First-principles data

With r²SCAN, we obtain for AlYO$_3$ (space group R-3) a cell volume per atom of 11.3 Å3/atom. Experiment gives AlYO3 (P63/mmc) a volume of 12.34 Å³/atom (diffraction).
With rVV10, we obtain for Pt3TeSSe4 (space group P3m1, No. 156) a cell volume per atom of 22.1 Å3/atom.
Calculations on Li$_2$YBiTe$_4$ (space group P2/m) with vdW-DF-C09 yield a cell volume per atom of 28.7 Å3/atom.
With PET-OMat-S (machine-learned potential), we obtain for BaPdInAl (space group R3m) a cell volume per atom of 27.5 Å3/atom.
Calculations on hexagonal CdS (+1.5% biaxial strain in the (0001) plane) with PET-MAD-S 1.6+D3(BJ) (machine-learned potential) yield a cell volume per atom of 25.3 Å3/atom. In experiments on unstrained CdS (P63mc), the volume is 25.12 Å³/atom (diffraction).
Calculations on TaAu$_5$ (space group P4/mmm) with WC yield a cell volume per atom of 17.4 Å3/atom.
With r2SCAN+SOC, we obtain for HfTi$_2$ (space group P6/mmm) a cell volume per atom of 18.8 Å3/atom.
With WC, we obtain for Sc2InGaN4 (space group Pm) a cell volume per atom of 13.9 Å3/atom.
With PET-OMat-S+D3(BJ) (machine-learned potential), we obtain for MoN$_2$ (space group P6$_3$/mmc) a cell volume per atom of 9.4 Å3/atom.
With PET-OMAD-S (machine-learned potential), we obtain for TiIrGe (space group P6$_3$/mmc) a cell volume per atom of 14.5 Å3/atom.
With optPBE-vdW, we obtain for Cd$_2$Hg$_3$Zn$_3$Se$_8$ (space group P3m1) a cell volume per atom of 28.2 Å3/atom.
Calculations on Heusler LiIrGa$_2$ with LDA yield a cell volume per atom of 13.4 Å3/atom. As measured, it has a volume of 13.53 Å³/atom (diffraction).
Calculations on InGa$_4$P$_2$Sb$_3$ (space group R3m) with PET-MAD-S 1.6 (machine-learned potential) yield a cell volume per atom of 26.5 Å3/atom.
With vdW-DF3-opt2, we obtain for CsIn$_4$I$_5$ (space group I4/m) a cell volume per atom of 44.2 Å3/atom.
With HSE06, we obtain for SrVNO2 (space group Ima2) a cell volume per atom of 12.0 Å3/atom.
With GFN1-xTB (tight binding), we obtain for WSi$_3$C$_4$ (space group Amm2) (-4.5% biaxial strain in the (001) plane) a cell volume per atom of 11.4 Å3/atom.